First-principles data

formula	space group	case	method	remark	result	lab value
Zn2SeTe	Cm	cell parameters taken from Mn2SeTe	r²SCAN	-	conduction-band effective mass 0.11 m_e	-
Sn2AuPd	P-3m1	at 2 GPa	GGA-PBEsol	-	θD^el 201.0 K	-
ZrPtS3Se	Pm	-	HSE	-	calculated bandgap energy 1.40 eV	-
Ta2CrCN2	I4/mmm	-	r²SCAN	doubtful	formation enthalpy -0.80 eV per atom	-
AlInTeSe2	Cm	-	PET-OMat-S+D3(BJ) (machine-learned potential)	-	lowest optical-branch frequency at the BZ center (negative for an imaginary mode) 27.64 cm^-1	-
Fe3PdPt2	P3m1	-	GGA-PBEsol	-	lowest optical-branch frequency at the BZ center (negative for an imaginary mode) -88.49 cm^-1	-
Zn4Pt5Co	P4/mmm	+1% isotropic strain within the (001) plane	r²SCAN	-	unit-cell edge length a 2.847 Å; unit-cell edge length c 17.40 Å; calculated density 15.25 g cm⁻³; mean nearest-neighbour (NN) spacing 2.657 Å; minimum first-shell coordination distance d_min of Pt 2.642 Å; maximum distance from Pt to its first-shell neighbors 2.847 Å	-
PtSi4	Ccce	at 7.5 GPa	HSE12s	-	calculated bandgap energy 0.00 eV	-
rock-salt yttrium monoselenide	-	-	GGA-PBEsol	-	bulk modulus 88 GPa	bulk modulus 82 GPa
Zn5Mg2STe6	Cm	-	HSE	-	calculated density 4.841 g cm⁻³; mean nearest-neighbour (NN) spacing 2.592 Å; unit-cell edge length a 31.10 Å; lattice parameter b 4.322 Å; unit-cell edge length c 6.105 Å; β (conventional cell) 101.2 °	-
cubic Laves phase Cr2Zr	-	-1.5% isotropic strain within the (111) plane	GGA-PBEsol	-	density of states within about 0.2 eV of the Fermi energy 0.667 states/eV per atom; E_strain 5.215 meV atom⁻¹; mean in-plane stress σ∥ (positive = tensile) -3.903 GPa	-
tetrafluorobenzene	P21/c	-	PET-OMat-S+D3(BJ) (machine-learned potential)	doubtful: it relaxed to a cell whose proportions differ from the given one's by over 8%	average volume per atom 11.7 Å³ per atom	volume 11.81 Å³/atom (173 K, diffraction)
AsSb	P21/m	-	r2SCAN+D3(BJ)	-	minimum nearest-neighbour distance for Sb 2.673 Å	-
TaSn2PtTe8	P3m1	-	HSE	doubtful: it includes the strain energy of another functional's geometry	formation enthalpy -0.23 eV per atom	-
PtTe5	Cmmm	-	vdW-DF3-opt2	-	formation enthalpy -0.12 eV per atom	-
Ba2RuCoO6	C2/m	on the lattice of Sr2RuCoO6	r²SCAN	doubtful	spectral reflectance at 589 nm 27.50 %; refractive index at a wavelength of 589 nm 2.513; 589 nm extinction coefficient 1.235; refractive index at a wavelength of 193 nm 1.545; 193 nm extinction coefficient 1.008	-
zirconium(IV) molybdate	P-3m1	-	rev-vdW-DF2	-	calculated bandgap energy 3.12 eV	-
TiSHBr	R3m	-	rVV10	-	bulk modulus 49 GPa	-
CoMn2Cr	Fm-3m	-	r²SCAN	doubtful: the run may have ended in a false, metastable or unconverged electronic or spin state	elastic stiffness coefficient c12 149.5 GPa; elastic stiffness coefficient c44 70.12 GPa; maximum site-projected spin moment 3.408 Bohr magnetons	-
Ti2HfIr2CoAl2	P-4m2	-	MACE-MPA-0 (machine-learned potential)	-	bulk modulus 165 GPa	-
TaYCdSrO6	F-43m	-	GGA-PBEsol	-	formation enthalpy -2.44 eV per atom	-
Pd6InGe	Fmmm	-	SevenNet-0 (machine-learned potential)	-	average volume per atom 16.0 Å³ per atom	-
Hg2SSe	I41/amd	-	revTPSS	-	calculated bandgap energy 0.00 eV	-
sodium hexafluorotantalate	R-3m	-	RPA@r2SCAN	-	formation enthalpy -3.15 eV per atom	-